DFT (PBEsol) run on orthorhombic Hf2Ir6NbSc3 (Cmmm) finished: density of states within about 0.4 eV of the Fermi energy = 0.649 states/eV per atom
HSE06 hybrid DFT run on rhombohedral BaO3Sn (R-3), P = 5 GPa finished: atomic volume = 15.4 A^3/atom [experiment: BaO3Sn (Pm-3m) at ambient pressure: volume 13.87 Å³/atom (diffraction)]
HSE06 hybrid DFT run on trigonal C3Ta3TiW2 (P3m1) finished: density of states within about 0.2 eV of the Fermi energy = 0.329 states/eV per atom
TM run on monoclinic Co2Pd2Pt3 (C2/m), ferromagnetic configuration finished: magnetic moment per atom = 0.79 μB per atom
AM05 run on tetragonal Cl3CsLi2 (P-4m2), at the lattice parameters of CsLi2Br3 (remark: doubtful) finished: hole eff. mass (directional harmonic avg.) = 4.375 m_e
HSE06 hybrid DFT run on tetragonal Ca3GeSe4 (P4/mmm), at the lattice parameters of Ca3SnSe4 finished: theoretical min. direct gap = 1.514 eV
PET-OMAD-S+D3(BJ) (machine-learned potential) run on YTa7O19 (P-6c2), +1% biaxial strain in the (0001) plane finished: atomic volume = 12.3 A^3/atom
SOGGA run on hexagonal CoPu2 (P-62m), under biaxial strain of +3.6% in the (0001) plane finished: magnetic moment per atom = 3.41 μB per atom
BEEF-vdW run on tetragonal N4TaZr4 (I4/m) finished: formation energy from the elements = -1.44 eV per atom
PET-OMat-S (machine-learned potential) run on Li3CuI4 (Amm2) finished: compression modulus = 19 GPa
TASK run on SnB2O3F2 (P31m) finished: me* = 1.31 m_e
r2SCAN meta-GGA run on trigonal AgIn2NiPd2 (P3m1), (11-20) biaxial strain, ε∥ = +2%, ε⊥ = 0 (remark: doubtful) finished: E_strain = 11.41 meV atom⁻¹